Task: estimate the PET-OMat-S (machine-learned potential) result for MgCu₅S₆ (Cm).
Answer: E_form -0.35 eV atom⁻¹

Q: What does LDA give for SnGeSi2O8 (C2) (remark: doubtful: it relaxed to a cell whose proportions differ from the given one's by over 8%)?
A: The atomic volume is 12.7 Å3/atom.

Task: estimate the PBE+rVV10L result for ordered Ta₀.₅Nb₀.₅N (P6̄m2) (+5.4% shear strain between [1-100] and [0001]).
Answer: electronic density of states near the Fermi level (within about 0.2 eV) 0.204 states/eV per atom, Fermi-surface average of vF 4.303 10⁵ m/s, E_strain 19.82 meV atom⁻¹ and shearing stress 10.95 GPa

Q: What does LDA give for a sheet of Sn2Ge2Se5S3 (-1.2% biaxial strain in its plane) (remark: doubtful: the gap is so narrow that the bands may be inverted)?
A: The hole effective mass mh* harmonically averaged over directions is 0.334 m₀.

Task: estimate the LDA result for ordered Si₂.₅Ge₀.₅C₂ (P3m1) (remark: doubtful: it includes the strain energy of another functional's geometry).
Answer: E_form 0.00 eV atom⁻¹

Q: What does PBEsol give for Ag₂CuSn (Pm) (-0.8% uniaxial strain along [010])?
A: The calculated VBM–CBM gap is 0.00 eV.

Task: estimate the PBEsol result for hafnium metal (Hf) (P6/mmm).
Answer: density 13.91 g/cm3, average nearest-neighbor distance 2.910 Å, unit cell dimension a 4.912 Å, cell parameter along the c axis 3.059 Å and average distance from the Hf site to the atoms in its nearest-neighbour shell 3.130 Å
In the lab, Hf (α, hexagonal, P63/mmc) shows a density of 13.31 g/cm³ (293 K).

Task: estimate the SevenNet-l3i5 (machine-learned potential) result for CoNi2Si6 (P-3m1).
Answer: E_form -0.42 eV atom⁻¹

Task: estimate the PBEsol result for MgCd₂ZnSe₄ (P3m1).
Answer: calculated smallest valence-to-conduction band gap at the same k-point 0.939 eV

Task: estimate the LDA result for an atomically thin sheet of ordered WS₁.₅Se₀.₅.
Answer: unit cell dimension a 3.161 Å, length of lattice vector b 5.469 Å, average nearest-neighbor distance 2.408 Å and out-of-plane distance between the outermost atoms 3.281 Å

Task: estimate the PBE+D3(BJ) result for zinc-blende gallium monophosphide (F4̄3m).
Answer: B0 83 GPa
In the lab, it shows a bulk modulus of 88.7 GPa.

Task: estimate the r2SCAN+D3(BJ) result for cuprous iodide (CuI) (P3m1) (+1% biaxial strain in the (0001) plane).
Answer: ε⊥ (normal to the (0001) plane) -0.598 %